Calculated properties

1. Heusler TiRu2Al (Fm-3m): TM volume per atom 13.8 Å3/atom
2. N$_2$PbZr (R$\bar{3}$m): HISS electron effective mass m* 2.11 mₑ
3. Fe$_3$Ta$_2$Zr (P4/mmm): LDA (VWN) density of states N(E) averaged over approximately E$_F$ ± 0.2 eV 0.860 states/eV per atom, spin polarisation of the electronic states near the Fermi level 55.49 %, largest local magnetic moment (spin contribution) 0.773 μB
4. GaIn$_3$N$_2$Sb$_2$ (Pm): DFT (r2SCAN) volume per atom 21.3 Å3/atom
5. In$_2$Mg$_3$N$_8$P$_2$Zn (P1), in the Mg$_3$ZnGa$_2$P$_2$N$_8$ lattice: AM05 calculated E$_g$ (direct) 2.380 eV
6. AgIr$_2$Rh$_3$ (P3m1), in the Ir$_2$Co$_3$Ag lattice: DFT (r2SCAN) density of states N(E) averaged over approximately E$_F$ ± 0.2 eV 1.058 states/eV per atom
7. Sr2RuAuZn6 (C2/m): r2SCAN+SOC calculated electronic band gap 0.00 eV
8. GaIrRuZn (F$\bar{4}$3m), biaxial ε$_∥$ = -1%, (110) plane: DFT (r2SCAN) density of states N(E) averaged over approximately E$_F$ ± 0.2 eV 0.869 states/eV per atom, avg. Fermi velocity v$_F$ 4.631 10⁵ m/s, total energy per atom referenced to zero strain 3.651 meV/atom, avg. in-plane stress (+ = tension) -4.272 GPa
9. UFe2Si2 (I4/mmm), +0.75% biaxial strain in the (001) plane: LDA (VWN) net magnetic moment μ 0.00 μB/atom
10. TeO2Br2 (P4/mmm): rMGGAC calculated electronic band gap 0.00 eV
11. AlVW (P3m1): rev-vdW-DF2 density of states N(E) averaged over approximately E$_F$ ± 0.2 eV 0.459 states/eV per atom, avg. Fermi velocity v$_F$ 3.848 10⁵ m/s
12. AlMo$_2$Ti$_3$ (P4/mmm), at 4 gigapascals: hybrid DFT (HSE06) volume per atom 15.6 Å3/atom
13. Au$_{12}$InSn$_2$ (I4/m): DFT (PBEsol) density of states N(E) averaged over approximately E$_F$ ± 0.4 eV 0.265 states/eV per atom
14. LiPt$_2$Zr (P4/mmm): MACE-MPA-0 (machine-learned potential) second-order elastic constant C$_{44}$ 46.13 GPa, ν$_{VRH}$ 0.363, longitudinal sound speed in the polycrystalline material 4.090 km/s, polycrystalline transverse sound velocity 1.899 km/s, Debye temperature from elastic constants 250.1 K
15. C$_7$H$_6$ClNO$_2$ (P$\bar{1}$), at 3 gigapascals: CHGNet 0.3.0+D3(BJ) (machine-learned potential) volume per atom 8.6 Å3/atom; vs observed: C7H6ClNO2 (P-1) at ambient pressure: volume = 10.99 Å³/atom (293 K, diffraction)
16. Zr3FeSe6 (R-3): PBEsol+SOC net magnetic moment μ 0.29 μB/atom
17. As$_4$O$_7$Se (P$\bar{1}$): HSE06+D3(BJ) calculated E$_g$ (direct) 3.658 eV
18. V2TiWS8 (Pmm2): HSE06+D3(BJ) density of states N(E) averaged over approximately E$_F$ ± 0.4 eV 0.137 states/eV per atom, spin polarisation of the electronic states near the Fermi level 24.78 %, largest local magnetic moment (spin contribution) 0.914 μB
19. Sc5BiSiSe3S2 (Cm): DFT (r2SCAN) formation enthalpy -1.48 eV per atom
20. Ge$_2$Si (P6$_2$22): DFT (r2SCAN) density of states N(E) averaged over approximately E$_F$ ± 0.2 eV 0.395 states/eV per atom
21. Au8SiGe3S12 (P1), on the lattice of Ag8SiGe3S12: DFT (PBEsol) electron effective mass m* 0.80 mₑ
22. zinc-blende GeSi (F$\bar{4}$3m), -1% strain applied along the [001] axis: DFT (r2SCAN) electron effective mass m* 0.27 mₑ
23. Co2NiSn (P4/mmm): DFT (LDA) volume per atom 12.0 Å3/atom
24. BaO$_9$V$_4$ (Pmmn): DFT (r2SCAN) density of states N(E) averaged over approximately E$_F$ ± 0.4 eV 0.295 states/eV per atom, spin polarisation of the electronic states near the Fermi level 99.90 %, largest local magnetic moment (spin contribution) 1.185 μB
25. MgO$_8$P$_2$Sn (C2/m), biaxial ε$_∥$ = -1%, (010) plane: mBJ calculated E$_g$ (direct) 4.928 eV
26. Ca$_4$Ga$_6$O$_{12}$S (I$\bar{4}$3m): hybrid DFT (HSE06) calculated electronic band gap 4.21 eV
27. PbS (Cmcm): mBJ hole effective mass m$_h$* harmonically averaged over directions 0.271 mₑ; vs observed: PbS (halite, Fm-3m): hole mass = 0.1 m_e (density-of-states)
28. Al$_3$PS$_2$Se (Cm): rev-vdW-DF2 electron effective mass m* 0.34 mₑ
29. GeO$_4$Ti (I$\bar{4}$), under biaxial strain of +1.5% in the (001) plane, other dimensions fixed: BEEF-vdW (remark: doubtful) electron effective mass m* 3.93 mₑ
30. Mg$_2$O$_3$V (C2/m): DFT (PBEsol) highest Γ-point phonon frequency of the simulation cell 648.2 1/cm, largest local magnetic moment (spin contribution) 2.005 μB
31. LiNiPdSc (F$\bar{4}$3m), in the MgScPdNi lattice: hybrid DFT (HSE06) net magnetic moment μ 0.00 μB/atom
32. BaCaGeS4 (P21/m), -3% uniaxial strain along [100], other dimensions held: hybrid DFT (HSE06) calculated E$_g$ (direct) 3.798 eV